Calculated properties

CaCuO2 (space group P4/mmm), -1.6% biaxial strain in the (110) plane; MS-PBEl; volume per atom: 11.8 Å³ per atom
Ge2O7ScY (space group C2, No. 5); r2SCAN+D3(BJ)-ATM; volume per atom: 13.0 Å³ per atom
GeLi2S2Se2Sn (space group Fmm2, No. 42); r2SCAN; volume per atom: 22.9 Å³ per atom
intermetallic Ta10AgAu (space group C2/m, No. 12); r2SCAN; volume per atom: 17.8 Å³ per atom
HgTl2PbCl4 (mercury thallium lead chloride) (space group C2/m, No. 12), -2% equibiaxial strain in (100); r2SCAN+SOC; volume per atom: 30.5 Å³ per atom
CCsO3 (space group R-3c, No. 167); r2SCAN; volume per atom: 23.6 Å³ per atom
GeS2 (space group I-42d, No. 122), -1.2% equibiaxial strain in (110); rev-vdW-DF2 (remark: doubtful: it relaxed to a cell whose proportions differ from the given one's by over 8%); volume per atom: 23.2 Å³ per atom [experiment: unstrained GeS2 (I-42d): volume = 22.88 Å³/atom (diffraction)]
AlAsGa3P3 (space group Pmm2, No. 25); r2SCAN; volume per atom: 20.9 Å³ per atom
MgZnS2 (space group P3m1), -1.2% biaxial strain in the (0001) plane; PET-OMat-S+D3(BJ) (machine-learned potential); volume per atom: 20.6 Å³ per atom
AuAlS2 (gold aluminum sulfide) (space group P2/c, No. 13), +1.5% strain applied along the [001] axis; r2SCAN+rVV10; volume per atom: 18.7 Å³ per atom
Mg4SSe3 (space group Pm-3m, No. 221), +0.8% strain applied along the [110] axis; PBEsol; volume per atom: 19.6 Å³ per atom
intermetallic Mn3Ga (space group Fm-3m, No. 225); PBEsol (remark: not the ground state); volume per atom: 11.3 Å³ per atom
Zr4V3CrGe4 (zirconium vanadium chromium germanide) (space group C2/m, No. 12), under an applied pressure of 10 GPa; r2SCAN+rVV10; volume per atom: 15.7 Å³ per atom
Sn3Se2I2 (space group C2/m); HSE06; volume per atom: 36.8 Å³ per atom
intermetallic Ti2MoAl (space group P4_2/mmc, No. 131); LDA; volume per atom: 15.1 Å³ per atom
Ca3GaO (calcium gallium oxide) (space group Pm-3m, No. 221); PBEsol; volume per atom: 21.3 Å³ per atom
Ac2INTe (space group C2/m, No. 12); PET-MAD-S 1.6 (machine-learned potential); volume per atom: 34.4 Å³ per atom
GaAl2P3 (space group Imm2), +3% biaxial strain in the (001) plane; GFN1-xTB (tight binding); volume per atom: 22.4 Å³ per atom
intermetallic Mo2IrNi (space group P4/mmm, No. 123); LDA; volume per atom: 13.3 Å³ per atom
BiIn3S2Te4 (space group R3m, No. 160); r2SCAN+D3(BJ); volume per atom: 29.1 Å³ per atom
Zr2AgIn (space group Cmmm); MS0; volume per atom: 20.7 Å³ per atom
GeHf2Si (space group Pmn2_1, No. 31); OFR2; volume per atom: 17.2 Å³ per atom
CsRbLi2Se2 (space group P4mm); AM05; volume per atom: 28.0 Å³ per atom
GaSnSb (space group P-3m1), +3% uniaxial strain along [1-100]; OFR2; volume per atom: 31.1 Å³ per atom
SrO2 (strontium oxide) (space group Pna2_1, No. 33); r2SCAN; volume per atom: 14.7 Å³ per atom [experiment: SrO2 (I4/mmm): volume = 13.76 Å³/atom (diffraction)]
InAlN2 (indium aluminum nitride) (space group P3m1, No. 156), under an applied pressure of 2.5 GPa; PBEsol; volume per atom: 12.7 Å³ per atom
Li2PtO3 (space group C2/m); HSE06; volume per atom: 9.2 Å³ per atom
CdMgP2Sb2Si2 (space group C2, No. 5); PET-OMat-S (machine-learned potential); volume per atom: 25.8 Å³ per atom
Ti2AlC (titanium aluminum carbide) (space group R3m, No. 160); OFR2; volume per atom: 13.7 Å³ per atom
VTiGe4 (vanadium titanium germanide) (space group C2/m, No. 12); optB88-vdW; volume per atom: 16.0 Å³ per atom
Al2B3N5 (space group I-4m2, No. 119), under an applied pressure of 5 GPa; rMS-RPBEl; volume per atom: 7.6 Å³ per atom
As3In4Sb (space group Pmm2, No. 25); MS-PBEl; volume per atom: 30.6 Å³ per atom